First-principles data

## AlB3P3As (space group Cm)
DFT (LDA) results
hole effective mass (harmonic mean over directions): 0.343 m₀

## ZrTaNbMoS8 (space group Pmm2)
HSE06+D3(BJ) results
magnetic moment per atom: 0.06 μB per atom

## MgZn2Cl6 (space group C2/m), biaxially strained by -0.75% in the (001) plane
PBE0 results
theoretical minimum direct band gap: 6.816 eV

## AgAlSe2 (space group P42/m)
AM05 results
volume per atom: 29.5 Å³ per atom
lab value: AgAlSe2 (I-42d): volume 23.83 Å³/atom (diffraction)

## CsHgN3O6 (space group R3), biaxially strained by -4.5% in the (0001) plane
DFT-r2SCAN results
volume per atom: 14.9 Å³ per atom

## K2AgYb3S6 (space group C2/m)
DFT-r2SCAN results
remark: doubtful
mean distance to the closest neighbouring atom: 2.778 Å
lattice parameter a: 6.902 Å
unit-cell edge length b: 11.94 Å
unit-cell parameter c: 7.266 Å
avg. NN distance at the Ag site (6 neighbors): 2.974 Å

## HfZrSe10 (space group Amm2), -1.2% biaxial strain in the (001) plane
r2SCAN+D3(BJ) results
strain energy per atom: 3.053 meV atom⁻¹
half-trace of the in-plane stress tensor (compression negative): -1.600 GPa

## C40H24S2 (space group P-1), at a pressure of 1 GPa
MN12-SX results
theoretical bandgap: 1.12 eV
lab value: C40H24S2 (P-1): optical gap 1.81 eV (film, UV-vis absorption onset)

## Pb3Cd2S5 (space group I4/mmm), biaxially strained by -0.75% in the (100) plane
DFT-HSE06 results
volume per atom: 24.1 Å³ per atom

## Lu4ZrAg5 (space group P4/mmm)
DFT-r2SCAN results
volume per atom: 21.7 Å³ per atom

## K2CaTiSe4 (space group P2/m)
DFT-r2SCAN results
hole effective mass (harmonic mean over directions): 0.395 m₀

## Fe2NiZnC (space group P4/mmm)
AM05 results
DOS within ~0.2 eV of E_F: 0.819 states/eV per atom
near-E_F spin polarization: -30.47 %
maximum site-projected spin moment: 1.259 μ_B